Calculations on the (11-20) surface of BaMnP2Se8 in P-3 (9.1 Å film) with WC (remark: doubtful: it includes the strain energy of another functional's geometry) yield a surface energy γ of 0.27 J m⁻².
With DFT-r2SCAN, we obtain for VTa3NbC5 in R3m an average DOS within approximately ±0.4 eV of the Fermi level of 0.370 states/eV per atom.
Calculations on Sc₈Se in P-62m with vdW-DF3-opt2 yield an average DOS within approximately ±0.4 eV of the Fermi level of 1.223 states/eV per atom.
Calculations on a Co-on-Ni substitution (site 3 of 3) in Pt₂PdNi₃ in C2 (site fraction 1/18) with DFT-PBEsol yield an average DOS within approximately ±0.4 eV of the Fermi level of 1.443 states/eV per atom, a degree of spin polarisation around E_F of -47.22 %, a net magnetic moment of the simulation cell (spin only) of 19.94 Bohr magnetons and a maximum atom-resolved spin moment of 1.875 Bohr magnetons.
Calculations on the (010) surface of TiSi2C3 in Imm2 (9.6 Å film) with DFT-HSE06 yield an average distance from each atom to its closest neighbor of 1.855 angstrom, a height difference between the highest and lowest nuclei in the film of 8.003 angstrom and a minimum distance between any two atoms of 1.784 angstrom.
Calculations on Pd₂Bi in Cmc2₁ with SCAN+rVV10 (remark: doubtful: it includes the strain energy of another functional's geometry) yield a formation energy of -0.18 eV atom⁻¹.
With DFT-PBEsol, we obtain for the (010) surface of LaY2RhPd2Sn3 in Amm2 (12.9 Å film) an electron work function of 3.37 eV.
With PET-OMat-S (machine-learned potential), we obtain for Ti2WC2 in R3m a formation energy of -0.65 eV atom⁻¹.
With r2SCAN+D3(BJ), we obtain for a neutral O vacancy defect (5-fold site) in Ba₂CuWO₆ in I4/mmm (30-atom supercell, referenced to the pure elements) (remark: doubtful: it includes the strain energy of another functional's geometry) a formation energy E_f of 3.96 eV.
Calculations on a neutral Ir vacancy defect (site 1 of 3) in V₂Ru₃Ir₃ in Pm (periodic cell with 32 atoms) with DFT-PBEsol yield an average DOS within approximately ±0.4 eV of the Fermi level of 0.957 states/eV per atom.
Calculations on BaAs2P in C2/m with DFT (LDA) yield a calculated energy gap of 0.28 eV.
Calculations on Rb2WClI2Br3 in Fmm2 with mBEEF (remark: doubtful: the cell and its end members may not have kept one structure) yield a formation energy referenced to the I4mm phases of Rb₂WClBr₅ and Rb₂WClI₅ of 2.979 meV atom⁻¹.
Calculations on a neutral Y-on-Sn antisite in YAlSn₂ in P4/mmm (periodic cell with 32 atoms) with TPSS yield an average DOS within approximately ±0.4 eV of the Fermi level of 0.506 states/eV per atom.
Calculations on Cu₈Li₃Zn₃ in C2/m with DFT-r2SCAN yield an average DOS within approximately ±0.4 eV of the Fermi level of 0.270 states/eV per atom and a formation energy referenced to the Immm phases of Cu₄Zn₃ and Cu₄Li₃ of -44.12 meV atom⁻¹.
Calculations on a free-standing 2D crystal of ZrSnS₃Se in Cm (2-layer-thick film) with HSE06+D3 (remark: doubtful) yield an E_vac − E_CBM of 5.99 eV.
Calculations on ordered Mg₀.₂Cd₀.₂Zn₀.₆Te in Imm2 with DFT-r2SCAN yield a CBM effective mass of 0.13 mₑ.
With LDA+U, we obtain for Fe substituting for Mg in LiNbO3-type MgTiO3 in R3c (1 in 8) a net magnetic moment of the simulation cell (spin only) of 3.998 Bohr magnetons and a maximum atom-resolved spin moment of 3.760 Bohr magnetons.
With r2SCAN+rVV10, we obtain for ordered MoOBr₁.₅Cl₂.₅ in P1 a theoretical density of 3.670 g cm⁻³, an average distance from each atom to its closest neighbor of 2.138 angstrom, an a of 6.324 angstrom, a lattice parameter b of 6.382 angstrom, a length of lattice vector c of 7.932 angstrom and an average Br nearest-neighbor distance of 2.450 angstrom.
With DFT-PBEsol, we obtain for a neutral Pd-on-Mo antisite (next to 1 Mo and 11 Pd) in Mo3Pd13 in Amm2 (32-atom cell, Mo-rich) a formation energy E_f of 0.16 eV.
With DFT-PBEsol, we obtain for Mn₃V₃Si₂ in Pn-3m (remark: doubtful) a magnetic moment of 0.24 Bohr magnetons per atom.
With DFT-PBEsol, we obtain for Ca₄YSe₅ in I4/mmm (remark: without LO-TO splitting) a highest optical phonon frequency at Γ of 215 cm⁻¹.
With DFT (LDA), we obtain for the (010) TiRh₆Al₅ surface in Cmmm (d_slab = 19.0 Å) (remark: doubtful: it includes the strain energy of another functional's geometry) a surface energy γ of 1.97 J m⁻².
With DFT-HSE06, we obtain for the (0001) Co₄Ni₃ surface in P6₃/m (d_slab = 4.0 Å) an average DOS within approximately ±0.2 eV of the Fermi level of 0.149 states/eV per atom, a degree of spin polarisation around E_F of 77.32 % and a maximum atom-resolved spin moment of 2.223 Bohr magnetons.
Calculations on Mg₅HfAu₆ in P-1 with DFT-r2SCAN yield an a of 4.669 angstrom, a lattice parameter b of 6.601 angstrom and a length of lattice vector c of 8.081 angstrom.
Calculations on a P-on-C substitution (next to 6 Ti) in Zr₂WTi₂C₅ in R-3m (site fraction 1/20) with OFR2 yield an average DOS within approximately ±0.4 eV of the Fermi level of 0.260 states/eV per atom.
With PET-MAD-S 1.6 (machine-learned potential), we obtain for a neutral Sb vacancy defect in InAu₂Sb in Pm (32-atom supercell, referenced to the pure elements) (remark: doubtful: it relaxed to a cell whose proportions differ from the given one's by over 8%) a formation energy E_f of 0.56 eV.
Calculations on a slab cut parallel to the (10-10) plane of Mn₂AlO₆ (roughly 8 angstroms thick, using the ordered phase's crystallographic axes, outermost manganese atoms replaced by iron) with EV93 yield a magnetic moment of 0.44 Bohr magnetons per atom.
Calculations on a neutral Y vacancy defect (13-fold site) in Y₉Al₃N₂ in P-3m1 (28-atom supercell, referenced to the pure elements) with DFT-r2SCAN yield a formation energy E_f of 1.67 eV.
With sX-LDA, we obtain for In₅SbP₂S₃ in Pmm2 (remark: doubtful: it includes the strain energy of another functional's geometry) a formation energy referenced to the Pmm2 phases of In₅Sb₃S₃ and In₅P₃S₃ of 14.89 meV atom⁻¹.
Experiment gives CoPd (alloy, Fm-3m) an ordered moment of 2 μB (for Co, neutron diffuse scattering). With r2SCAN+rVV10, we obtain for CoPd in P3m1 an average DOS within approximately ±0.4 eV of the Fermi level of 0.861 states/eV per atom, a degree of spin polarisation around E_F of -57.33 % and a maximum atom-resolved spin moment of 2.080 Bohr magnetons.
Calculations on the (110) surface of ZrTiPdIn in P4mm (6.4 Å film) with DFT-PBEsol yield an electron work function of 4.10 eV.
With DFT-HSE06, we obtain for a Zr-on-W substitution in W₂Rh₉Ga in P4/mmm (site fraction 1/8) a substitution energy of -2.02 eV.